* SrPbMgH6 in P3m1, no. 156: HSE06 elastic constant C33 68.15 GPa, elastic constant C44 21.72 GPa, Poisson's ratio (Hill average) 0.202, longitudinal speed of sound in a polycrystal 3.643 km/s, transverse speed of sound in a polycrystal 2.227 km/s, elastic Debye temperature 316.2 K
* Pd2Co3In3 in P-62m, no. 189: PBEsol+SOC density of states within about 0.2 eV of the Fermi level 1.154 states/eV per atom, largest spin moment on one atom 1.417 μB, largest orbital moment on one atom, in size 0.094 μB
* SiC in P3m1, +1% uniaxial strain along [1-100]: PET-OMAD-S (machine-learned potential) volume 10.4 Å³/atom [experiment: unstrained SiC (R3m): volume 10.33 Å³/atom (diffraction)]
* C12H12Cl4CuN2 in P-1, no. 2: HSE06+D3(BJ) largest spin moment on one atom 0.624 μB